Formula, Space group, System, Functional, Remark, Computed band-gap energy [eV], measured
Cr2B, I4/mcm, "+2% biaxial strain in the (001) plane, other dimensions held", r²SCAN+rVV10, -, 0.00, "unstrained Cr2B (tetragonal, I4/mcm): band gap = 0 eV (metallic, no gap)"
KIrSe2, R-3m, -, DD-r²SCANH, -, 1.83, -
Ti3AlC2, P63/mmc, -3% biaxial strain in the (11-20) plane, DFT-PBEsol, -, 0.00, "unstrained Ti3AlC2 (MAX phase, P63/mmc): band gap = 0 eV (a metal, no gap)"
Ni4Ca4Si3Ge, R3, -, DFT (LDA), -, 0.00, -
Al5As4Sb, Imm2, ε_biax = +1.2% in the (001) plane, r²SCAN50, -, 3.60, -
Hg3MgSe3Te, Amm2, -, HSEsol, -, 0.30, -
beta-lead dioxide, P42/mnm, -, HSE12s, doubtful: the gap is so narrow that the bands may be crossed or inverted, 0.14, optical gap = 1.7 eV (β)
Cr2AlTiN4, Pmm2, external pressure of 4.5 GPa, DFT-HSE06, -, 0.00, -
TiAg, I41/amd, -, DFT-HSE06, -, 0.00, -
ZnAgSbO4, I-4, -, SCAN, -, 0.71, -
GeSiC, Ima2, external pressure of 3 GPa, DFT-HSE06, -, 0.00, -
ZnAg2SiSSe3, Cm, ε_biax = +1.2% in the (001) plane, B3LYP, -, 2.18, -
Al4In2As5Sb, P3m1, -, r²SCAN0, -, 2.10, -
Ni2PtCo3W2, Pmm2, -, HSE12s, -, 0.00, -
TiZrHfSe6, Cm, -1% [100] uniaxial strain, HSE06+D3, -, 0.52, -
Si5C, P2/m, -, revTPSS, -, 0.00, -
FrCs3H4O4, P1, P1 order with 45% unlike pairs, DFT-PBEsol, -, 3.66, -
Co5PtCu, I4mm, +2.25% shear strain between [110] and [001], HSE12, -, 0.00, -
PbAgCs2Br5Cl, I4mm, -, HSE03, -, 0.00, -
C2I4O2Pt2, C2/c, ε_biax = +1.6% in the (010) plane, r²SCAN+D3(BJ), -, 1.82, -
Cu3Pt2Co, Pmmm, ε_biax = +0.5% in the (001) plane, PBEsol+SOC, -, 0.00, -
Mg4Ge3Se5Te2, R3m, -, DFT-PBEsol, -, 0.60, -
benzene I (C6H6), -, ε_biax = +2.25% in the (010) plane, MN12-SX, -, 5.22, unstrained C6H6 (Pbca): band gap = 8.0 eV (upper end of the quoted range of measured gaps)
ZnBe4Te5, I-4m2, -, DFT-PBEsol, -, 1.76, -
Al3Zn2NiY3, P-62m, +2% [0001] uniaxial strain, vdW-DF3-opt1, -, 0.00, -
Zn4TeSSe2, Cm, -, DFT-r2SCAN, -, 1.41, -
Al5Ni4Pt, P4/m, -, BLYP, -, 0.00, -
BiMnO4, I41/amd, ↑↑↓↓ spin order, DFT-r2SCAN, doubtful: the gap is so narrow that the bands may be crossed or inverted, 0.11, -
VNbO5, P4/nmm, +2% [001] uniaxial strain, TPSS, -, 1.82, -
Ni3PtFe2, P4/mmm, ε_biax = -2.4% in the (001) plane, PBEsol+DMFT, -, 0.00, -
CsPbBr3 (cesium lead bromide), I4/mcm, -, HSE06@PBE, -, 2.26, -
Zr2SrBaO6, P4/mmm, -, HSE06@PBE, -, 5.09, -